Calculated properties

Compound  Space group  System  Theory  Calculated energy gap [eV]  measured
MoSeTe  R3m  -  HSE06@PBE  0.92  -
hexagonal Cu3Sn  P63/mmc, hexagonal  (0001) surface, 8.6 Å thin film  DFT (PBEsol)  0.00  bulk Cu3Sn (phase not stated): band gap 0 eV (a metal, no gap)
rhombohedral Hg2STe  R3m, rhombohedral  -  AM05  0.00  -
ZrO2  -  (010) thin film, thickness of about 8 Å, with substitution of the outermost Zr by W  HSE06@PBE  2.75  -
WMo  -  (001) thin film, ~9 Å slab cut parallel to {110} of the cubic parent structure, with Ta occupying the outermost Mo sites  DFT-LDA  0.00  -
tetragonal Ba2TiSnO6  P4/mmm, tetragonal  -  DFT (PBE)  2.22  -
tetragonal LiCuIn2Te4  I-4, tetragonal  -  hybrid DFT (HSE06)  1.56  -
rhombohedral NaNbO3  R3c, rhombohedral  (11-20) surface, 11.0 Å thin film  HSE06@PBE  4.42  bulk NaNbO3 (Pbcm): band gap 3.48 eV
RuPt4  -  (001) thin film, ~14 Å slab cut parallel to {110} of the cubic parent structure, with Pd occupying the outermost Pt sites  DFT (PBE)  0.00  -
perovskite BaZrS3  Pnma  (001) surface, 6.9 Å film  DFT (PBE)  1.61  bulk BaZrS3 (Pnma): band gap 1.92 eV (single crystal, 295 K, band-to-band photoluminescence)
SrCaScVO6  I-4  -  WC  1.49  -
monoclinic TaW  P2/m, monoclinic  (010) surface, 6.8 Å thin film  DFT (PBEsol)  0.00  -